Néel temperature: theory against experiment

Mn5V2O8(OH)4 (C2/m). Measurements give 57 K (reppiaite, canted antiferromagnetic order). Calculations give 43 K with r2SCAN+U.

Li2FeSiO4 (Pmn21). Experiment gives 25 K (Pmn21). Calculations give 8.7 K with r2SCAN+U.

VOCl (Pmmn). In the lab it is 80.5 K (orthorhombic), 80 K and 79 K (roughly, by magnetic susceptibility and specific heat, on a single crystal). Calculations give 33 K with r2SCAN+U+rVV10.

NaFeF3 (Pnma). In the lab it is 90 K. Calculations give 70 K with r2SCAN+U.

double perovskite Ba2MnWO6 (Fm-3m). Experiment gives 8 K (give or take 1, by magnetic susceptibility, on a powder). Calculations give 8.9 K with r2SCAN+U.

perovskite LaTiO3 (Pnma). Measurements give 146 K (orthorhombic distorted perovskite, neutron and x-ray diffraction), 145 K (distorted perovskite, GdFeO3-type, G-type order), 140 K (GdFeO3 type, approximate) and 150 K (GdFeO3 type, powder, canted antiferromagnet, onset of net ferromagnetic ordering, magnetic susceptibility). Calculations give 40 K with r2SCAN+U.

CoMoTeO6 (P21212). Experiment gives 25 K (from the magnetic susceptibility, on a single crystal). Calculations give 18 K with r2SCAN+U+rVV10.

BaNi2V2O8 (R-3). Experiment gives 48 K (for Ni, of the Ni moments, on a single crystal) and 50 K (magnetic susceptibility). Calculations give 30 K with r2SCAN+U.